First-principles data

## α-MnTe (P63/mmc), -4.5% uniaxial strain along [0001]
PW91 results
net spin moment: 0.0 Bohr magnetons per atom

## NiPtGeSi (Pm), P = 15 GPa
optB88-vdW results
density of states N(E) averaged over approximately EF ± 0.2 eV: 0.336 states/eV per atom

## ZnGeO₂ (P4mm), with the lattice vectors of SnGeO₂
rev-vdW-DF2 results
calculated E_gap: 1.2 eV

## Ga2TeS (P4/mmm)
DFT-LDA results
density of states N(E) averaged over approximately EF ± 0.2 eV: 0.323 states/eV per atom
avg. Fermi velocity vF: 9.336 10⁵ m/s

## CdZnMg₂O₄ (P-4m2), +1% uniaxial deformation along [110]
GGA-PBEsol results
lattice parameter a: 3.331 Å
c: 9.279 Å
crystal density: 4.685 g cm⁻³
average nearest-neighbor distance: 2.005 Å
minimum distance from O to its nearest neighbors: 1.978 Å
maximum first-shell bond length around oxygen: 2.189 Å

## AlBNAs (P-6m2)
PBE+D3(BJ) results
lattice parameter a: 3.254 Å
c: 7.108 Å
crystal density: 3.228 g cm⁻³
average nearest-neighbor distance: 1.879 Å

## RuMnLaSi₂ (I-4m2), +3% uniaxial deformation along [100]
r²SCAN results
density of states N(E) averaged over approximately EF ± 0.2 eV: 0.318 states/eV per atom
spin polarization around the Fermi energy: 23.55 %
largest atomic spin magnetic moment: 3.119 μ_B

## WNbTe₄, 2D slab, +3% equibiaxial in-plane strain
BLYP results
E_vac − EF: 4.7 eV

## ordered GaSe₀.₇₅S₀.₂₅, 2D slab
HSE06@PBE results
remark: doubtful
EA: 3.5 eV

## SnHfO₄ (I4₁/a), P = 8 GPa
PET-OMAD-S (machine-learned potential) results
mean atomic volume: 11 Å³ per atom

## anti-Ruddlesden-Popper Ca₄Sb₂O (I4/mmm), -2% (001) biaxial strain
PBE+D4 results
remark: without LO-TO splitting
highest Γ-point phonon frequency: 384 cm⁻¹

## GeSi₂O₆ (C222), -1.5% uniaxial deformation along [001]
PET-OMAD-S (machine-learned potential) results
mean atomic volume: 15 Å³ per atom

## Bi₃TeSe₂ (P-3m1)
PET-OMat-S+D3(BJ) (machine-learned potential) results
ΔEf: -0.3 eV per atom

## ordered Si₀.₅Ge₀.₅ (Imm2), -1% (001) biaxial strain
B3PW91 results
calculated lowest direct band-gap energy E_dir: 1.118 eV

## rutile titania, -1% (001) biaxial strain
GGA-PBEsol results
mean atomic volume: 10 Å³ per atom
lab value: unstrained TiO2 (P42/mnm): volume = 10.38 Å³/atom (diffraction)

## CuZrHfP (P2₁/m)
PW91 results
ΔEf: -0.8 eV per atom

## SnAu₂S₃ (Imm2)
PET-MAD-S 1.6 (machine-learned potential) results
minimum optical phonon frequency ω_min at the Γ point (imaginary modes negative): 31.36 cm⁻¹

## In2GaAlS6 (P-6m2), at 2 GPa
GGA-PBEsol results
remark: doubtful
mh* (harmonic average over directions): 0.813 m_e

## Zn₅Sn₃Se₇Te (Pm)
rev-vdW-DF2 results
average distance from the Zn site to the atoms in its nearest-neighbour shell: 2.555 Å

## PdPtFe₂ (P4/mmm)
optB86b-vdW results
mean atomic volume: 14 Å³ per atom

## ordered AlSb₀.₅As₀.₅ (P-4m2), P = 4 GPa
GGA-PBE results
lattice parameter a: 4.147 Å
c: 5.858 Å
crystal density: 4.131 g cm⁻³
average nearest-neighbor distance: 2.507 Å
average nearest-neighbor distance at the 4-coordinate Al site: 2.540 Å

## Mo₂W₂S₇Se (Pm), -2% uniaxial deformation along [010]
GFN1-xTB (tight binding) results
mh* (harmonic average over directions): 0.947 m_e
E_strain: 3.914 meV/atom
stress along the uniaxial loading direction (positive for tension): -3.640 GPa

## NbScSr₂O₆ (Pmm2)
MACE-MPA-0 (machine-learned potential) results
remark: without LO-TO splitting
highest Γ-point phonon frequency: 761 cm⁻¹

## MnV₃Cu₄O₈ (R-3m)
r²SCAN results
largest atomic spin magnetic moment: 4.230 μ_B